LaK<sub>3</sub>F<sub>6</sub> in C2/m, gadolinium dopant on a lanthanum site, 1 in every 4 substituted by PBEsol → a 11.36 Å, unit-cell edge length b 6.618 Å, length of lattice vector c 6.494 Å, mean dopant–neighbour distance over the 6 closest atoms 2.214 Å, volumetric strain based on volume per atom -1.359 %
HgSn<sub>2</sub>PbTe<sub>4</sub> in P2/m by rev-vdW-DF2 (remark: doubtful: it includes the strain energy of another functional's geometry) → E<sub>form</sub> -0.24 eV atom⁻¹
Ga<sub>4</sub>YLa<sub>3</sub> in P4/mmm, neutral lanthanum vacancy (8-fold site), supercell size: 32 atoms by r²SCAN+SOC → average DOS within approximately ±0.4 eV of the Fermi level 0.627 states/eV per atom
zirconium monosulfide in P4/nmm, chromium dopant on a zirconium site, 1 in every 16 substituted by HSE06 → average DOS within approximately ±0.4 eV of the Fermi level 0.437 states/eV per atom, spin polarization near the Fermi level -1.19 %, total spin magnetic moment of the cell 3.549 Bohr magnetons, maximum local spin moment 3.935 Bohr magnetons
calcium difluoride(311) surface in Fm-3m, 11.4-Å-thick slab by vdW-DF3-opt2 (remark: doubtful: it includes the strain energy of another functional's geometry) → surface energy 1.12 J/m^2 [experiment: CaF2 (fluorite, Fm-3m): surface energy = 0.45 J/m² (controlled cleavage)]
Cu<sub>9</sub>Ag(110) surface in Pmmm, 6.3-Å-thick slab by r²SCAN-L (remark: doubtful) → average DOS within approximately ±0.2 eV of the Fermi level 0.285 states/eV per atom
InSb<sub>2</sub>O<sub>4</sub>Br in P4/mmm by r2SCAN → a 3.736 Å, length of lattice vector c 9.077 Å
Bi<sub>4</sub>CuTe<sub>7</sub> in P-3m1, titanium dopant on a bismuth site (site 2 of 2), 1 in every 12 substituted by TM → average DOS within approximately ±0.4 eV of the Fermi level 0.517 states/eV per atom
Pd<sub>2</sub>La<sub>3</sub>Si<sub>2</sub>N<sub>3</sub>(100) surface in I4/mmm, 3.9-Å-thick slab by PBEsol → EA 1.83 eV
BiKSe<sub>2</sub>(11-20) surface in R3m, 6.3-Å-thick slab by HSE06 → ionization potential (IP) 4.86 eV
Mg3Cd3S5Se in Pm, neutral Mg vacancy (site 1 of 3), 24-atom cell, from the pure elements by PBEsol (remark: doubtful) → ΔE<sub>f</sub> 5.51 eV
SnPdZr in Pnma by MACE-MPA-0 (machine-learned potential) (remark: doubtful: it relaxed to a cell whose proportions differ from the given one's by over 8%) → cell volume per atom 19.2 A^3/atom [experiment: SnPdZr (F-43m): volume = 21.05 Å³/atom (diffraction)]
LiH<sub>2</sub>SeI in Pmma, neutral hydrogen self-interstitial, supercell size: 40 atoms by PBEsol+D3(BJ) → total spin magnetic moment of the cell 1 Bohr magnetons, maximum local spin moment 0.275 Bohr magnetons
SnHgCu<sub>2</sub>S<sub>2</sub>Se<sub>2</sub> in Fmm2, chlorine dopant on a selenium site, doped with 25% chlorine by r2SCAN → total spin magnetic moment of the cell 0.968 Bohr magnetons, maximum local spin moment 0.171 Bohr magnetons
NpB<sub>2</sub>C in R-3m, sulfur dopant on a boron site, 1 in every 12 substituted by PBEsol → ΔE<sub>sub</sub> 2.04 eV
CaC2-type yttrium dicarbide, gadolinium dopant on an yttrium site, 1 in every 8 substituted by r2SCAN → average DOS within approximately ±0.4 eV of the Fermi level 0.254 states/eV per atom, spin polarization near the Fermi level -1.18 %, total spin magnetic moment of the cell 6.989 Bohr magnetons, maximum local spin moment 6.974 Bohr magnetons
RbGeF2Cl in P21/m by PBEsol (remark: doubtful) → conduction-band effective mass 1.41 m_e
AlCaAsO in P6<sub>3</sub>mc, neutral argon at an interstitial site, supercell size: 32 atoms by r2SCAN → maximum atomic displacement in the host lattice 0.267 Å
TiZnCu<sub>2</sub>S<sub>4</sub> in Pmn2<sub>1</sub> by WC → calculated band gap E<sub>g</sub> 0.99 eV
AlTa<sub>2</sub>Ti<sub>2</sub>C<sub>3</sub> in P3m1, oxygen dopant on a carbon site (site 4 of 6), doped with 16.7% oxygen by r2SCAN → average DOS within approximately ±0.4 eV of the Fermi level 0.331 states/eV per atom
Al<sub>6</sub>Ni<sub>3</sub>Co<sub>2</sub>Ru(100) surface in P2/m, 12.1-Å-thick slab by PBEsol → net magnetization 0.01 μB per atom
LaY3Hf3ZrO14 in R-3m by PBEsol → conduction-band effective mass 0.68 m_e
BeSiSb<sub>2</sub> in I-42d by TASK → conduction-band effective mass 0.31 m_e
PtV<sub>3</sub>N(100) surface in C2/m, 13.2-Å-thick slab by PBEsol → surface energy 2.75 J/m^2